Simulation summary

r2SCAN+rVV10 run on Bi2MgO6 in P42/mnm finished: calculated E_g^dir = 0.14 eV [measured: optical gap = 1.8 eV (at an unstated temperature, on a degenerate n-type polycrystal)]